Simulation summary

When rhombohedral GeTe is calculated with r2SCAN+rVV10, the shear elastic modulus is 29 GPa and the modulus of elasticity in tension is 68 GPa. In experiments on GeTe (R3m), the shear modulus is 23.4 GPa (ultrasonic pulse-echo time of flight) and the Young's modulus is 50.9 GPa (resonant ultrasound spectroscopy at room temperature).
When Bi₂Ag₂Ca [P4/nmm, tetragonal] is calculated with r²SCAN, the magnetic moment per atom is 0.00 μB per atom.
When a BiY₂O₂(103) slab [I4/mmm, tetragonal] is calculated with r²SCAN, the vacuum work function is 3.57 eV.
When BSe [R3̄m, rhombohedral] is calculated with DD-RSH-CAM with spin-orbit coupling, the computed energy by which the lowest direct gap exceeds the band gap with the DD-RSH-CAM functional is 1.33 eV.